Calculated properties

According to r2SCAN+rVV10, Cs2SiS3 in C2/m (uniaxial strain ε = +1% along [100]) has a calculated smallest direct gap of 3.382 eV.
According to hybrid DFT (HSE06), NaAgTlAlS4 in I-4 (at the lattice parameters of CuAgTlAlS4) has a calculated smallest direct gap of 2.638 eV and a hole mass (harmonic mean over directions) of 1.234 m_e.
At the hybrid DFT (HSE06) level, the rubidium potassium cadmium oxide RbKCdO2 in I4mm (+1.5% (001) biaxial strain) shows a calculated smallest direct gap of 2.992 eV, a median energy of the optical transitions of 7.857 eV, an energy relative to the unstrained cell of 0.814 meV/atom and a mean in-plane stress, positive in tension of 0.552 GPa.
Experiment gives unstrained SiO2 (P42/mnm) an optical gap of 8.75 eV (single crystal, 290 K, optical absorption threshold). According to hybrid DFT (HSE06), SiO2 in P21/c (-1.5% biaxial strain in the (100) plane) has a calculated smallest direct gap of 7.431 eV and a hole mass (harmonic mean over directions) of 2.430 m_e.